Task: estimate the r²SCAN0 result for CdMnTe2 (Cm) (+3.6% uniaxial strain along [010]).
Answer: theoretical energy band gap 3.1 eV
In the lab, unstrained CdMnTe2 (alloy, F-43m) shows a band gap of 2.1 eV (293 K, optical absorption edge).

Q: What does PBE give for Co₃Ir₃MoTi (Pm)?
A: The average DOS within approximately ±0.2 eV of the Fermi level is 0.712 states/eV per atom.

Q: What does PBE give for ordered Ta₀.₂₅Nb₀.₇₅C (Cmmm) (constrained to the TaNb₃N₄ lattice)?
A: The average nearest-neighbor distance is 2.206 Å and the average C-site bond length (6 nearest neighbors) is 2.210 Å.

Task: estimate the PBE result for FeCo2Pt (P2/m).
Answer: magnetization M 1.6 μ_B/atom

Q: What does PBEsol give for GaAuScZr (F-43m)?
A: The enthalpy of formation is -0.6 eV per atom.

Q: What does PBEsol give for SrBaNCl (R3m) (constrained to the BaSrNBr lattice) (remark: without LO-TO splitting)?
A: The top zone-centre optical mode is 366 cm^-1.

Task: estimate the PBE result for ordered Ba₀.₅Ca₀.₅MnO₃ (P-6m2) (remark: not the ground state; doubtful: the gap is so narrow that the bands may be inverted).
Answer: orientationally averaged effective hole mass (harmonic average) 2.813 m_e

Task: estimate the r2SCAN result for SnSi3O8 (P3m1).
Answer: theoretical direct band gap 3.911 eV

Q: What does HSE06@PBE give for Ta2O5 (Pmmn)?
A: The theoretical energy band gap is 4.2 eV.
As measured, Ta2O5 (phase not stated) has a band gap of 3.9 eV.

Task: estimate the PBE result for WN (P63/mmc).
Answer: average DOS within approximately ±0.2 eV of the Fermi level 0.325 states/eV per atom

Task: estimate the LAK result for Ag₆AuPd (P4/mmm) ((001) plane strained biaxially by -0.8%).
Answer: average DOS within approximately ±0.2 eV of the Fermi level 0.232 states/eV per atom

Q: What does PBEsol give for Ga₂MnSiO₆ (P-6m2)?
A: The average DOS within approximately ±0.2 eV of the Fermi level is 0.150 states/eV per atom, the spin polarisation in the vicinity of the Fermi level is 3.63 % and the maximum spin magnetic moment on a single atom is 3.884 Bohr magnetons.

Task: estimate the mBJ result for AlScBN₃ (P3m1).
Answer: theoretical direct band gap 3.883 eV

Q: What does PBE give for Hf2SiRuN4 (Pmmm)?
A: The magnetization M is 0.1 μ_B/atom.

Q: What does rev-vdW-DF2 give for ordered W₀.₅Mo₀.₅Se₀.₂₅Te₁.₇₅ (P3m1)?
A: The electron band mass is 0.58 m_e.

Task: estimate the PBE result for Bi2RuAlO6 (P4/mmm).
Answer: average DOS within approximately ±0.2 eV of the Fermi level 0.370 states/eV per atom